Sr2TlInBr5Cl in P1 / r2SCAN / mean electronic relative permittivity: 3.241 / long-wavelength refractive index (mean over directions): 1.800
K2LiInCl6 in P-3m1 / PBEsol / mean electronic relative permittivity: 2.824 / long-wavelength refractive index (mean over directions): 1.681 / birefringence (extraordinary less ordinary index): -0.004
LuGaAl2Se6 in R3m / r2SCAN (remark: doubtful) / mean electronic relative permittivity: 6.215 / long-wavelength refractive index (mean over directions): 2.493
Ag4TeS7 in P1, +2.4% biaxial strain in the (001) plane / PBEsol (remark: doubtful) / mean electronic relative permittivity: 9.937 / long-wavelength refractive index (mean over directions): 3.152
YAgS2 in P2/m / PBEsol / mean electronic relative permittivity: 7.408 / long-wavelength refractive index (mean over directions): 2.722
Pb2MgS3 in P-3m1 / PBEsol (remark: doubtful) / mean electronic relative permittivity: 11.38 / mean lattice thermal conductivity at 300 K: 1.574 W/(m K) / lattice thermal conductivity across the c axis at 300 K: 1.439 W/(m K) / lattice thermal conductivity along the c axis at 300 K: 1.844 W/(m K) / mean lattice thermal conductivity at 300 K with a single isotope of each element: 1.577 W/(m K) / long-wavelength refractive index (mean over directions): 3.373
CaCdAl8O14 in C2 / r2SCAN+D4 / mean electronic relative permittivity: 2.777 / long-wavelength refractive index (mean over directions): 1.666
CsK2Na2H5 in C2/m / PBEsol / mean electronic relative permittivity: 3.093 / long-wavelength refractive index (mean over directions): 1.759
CdBeZn2S4 in P3m1 / r2SCAN+D3(BJ) / mean electronic relative permittivity: 5.325 / long-wavelength refractive index (mean over directions): 2.308 / birefringence (extraordinary less ordinary index): 0.080
LaYO2H2 in P-4m2, 2 + 2 superlattice / r2SCAN+D3(BJ) / mean electronic relative permittivity: 4.497 / long-wavelength refractive index (mean over directions): 2.121 / birefringence (extraordinary less ordinary index): 0.007
monoclinic Cu2SiS3 in Cc, +3% biaxial strain in the (001) plane / r2SCAN+D3(BJ) / mean electronic relative permittivity: 7.760 / long-wavelength refractive index (mean over directions): 2.786
Sr4Sb2O in I4mm, +1.2% biaxial strain in the (001) plane / r2SCAN+D3(BJ)-ATM / mean electronic relative permittivity: 7.153 / long-wavelength refractive index (mean over directions): 2.675
MgSiO3 in Ibam / r2SCAN+D3(BJ)-ATM / mean electronic relative permittivity: 2.292 / long-wavelength refractive index (mean over directions): 1.514; vs experiment: MgSiO3 (Pbca): electronic permittivity = 2.66 (along c, 60 K, polarised infrared reflectance); MgSiO3 (clinoenstatite): refractive index = 1.66 (at 589 nm, single value)
AlPOTe3 in P1 / r2SCAN (remark: doubtful) / mean electronic relative permittivity: 7.359 / long-wavelength refractive index (mean over directions): 2.713
B-vanadia, +1.5% shear strain between [001] and [010] / r2SCAN+D3(BJ) / mean electronic relative permittivity: 7.925 / long-wavelength refractive index (mean over directions): 2.815; vs experiment: unstrained V2O5 (Pmmn): electronic permittivity = 4, refractive index = 2.42
Ba2ZnTeO6 in Fm-3m / r2SCAN / mean electronic relative permittivity: 4.284 / long-wavelength refractive index (mean over directions): 2.070 / birefringence (extraordinary less ordinary index): 0.000
Sr4As2ClBr in P2/m, -1% biaxial strain in the (100) plane / PBEsol (remark: doubtful) / mean electronic relative permittivity: 6.067 / long-wavelength refractive index (mean over directions): 2.463
InHOS in P21/m / r2SCAN+D4 / mean electronic relative permittivity: 4.382 / long-wavelength refractive index (mean over directions): 2.093
BeHg3S4 in P-43m / PBEsol (remark: doubtful) / mean electronic relative permittivity: 9.902 / mean lattice thermal conductivity at 300 K: 1.427 W/(m K) / mean lattice thermal conductivity at 300 K with a single isotope of each element: 1.430 W/(m K) / long-wavelength refractive index (mean over directions): 3.147
Lu2O2Te in P-3m1 / r2SCAN (remark: doubtful) / mean electronic relative permittivity: 6.168 / long-wavelength refractive index (mean over directions): 2.484
InGaS2Te in Cc / PBEsol / mean electronic relative permittivity: 6.628 / long-wavelength refractive index (mean over directions): 2.575
CdZn4S4Se in R3m / PBEsol (remark: doubtful) / mean electronic relative permittivity: 6.561 / mean lattice thermal conductivity at 300 K: 5.739 W/(m K) / lattice thermal conductivity across the c axis at 300 K: 7.030 W/(m K) / lattice thermal conductivity along the c axis at 300 K: 3.158 W/(m K) / mean lattice thermal conductivity at 300 K with a single isotope of each element: 5.966 W/(m K) / long-wavelength refractive index (mean over directions): 2.562
ScZn2SbS6 in R3 / PBEsol (remark: doubtful) / mean electronic relative permittivity: 14.23 / long-wavelength refractive index (mean over directions): 3.773
Mg2Ge2PSb3 in C2 / HLE16 (remark: doubtful) / mean electronic relative permittivity: 11.84 / long-wavelength refractive index (mean over directions): 3.440
Ag2CdGeSe4 in I-4 / r2SCAN (remark: doubtful) / mean electronic relative permittivity: 8.464 / long-wavelength refractive index (mean over directions): 2.909
YBO2S in Cmc21 / PBEsol / mean electronic relative permittivity: 3.950 / long-wavelength refractive index (mean over directions): 1.988
Si2SO3 in C2 / PBEsol / mean electronic relative permittivity: 2.905 / long-wavelength refractive index (mean over directions): 1.704
Cs4MoWO4S4 in C2 / PBEsol / mean electronic relative permittivity: 3.394 / long-wavelength refractive index (mean over directions): 1.842
SrAlGaGe2O8 in P3 / r2SCAN / mean electronic relative permittivity: 2.733 / long-wavelength refractive index (mean over directions): 1.653 / birefringence (extraordinary less ordinary index): -0.002
Al4GaN3O3 in Pmm2 / r2SCAN / mean electronic relative permittivity: 3.501 / long-wavelength refractive index (mean over directions): 1.871
CdAlInS4 in I-4 / PBEsol / mean electronic relative permittivity: 5.946 / long-wavelength refractive index (mean over directions): 2.438
CsLiAg2Te2 in P-3m1 / PBEsol (remark: doubtful) / mean electronic relative permittivity: 8.842 / long-wavelength refractive index (mean over directions): 2.974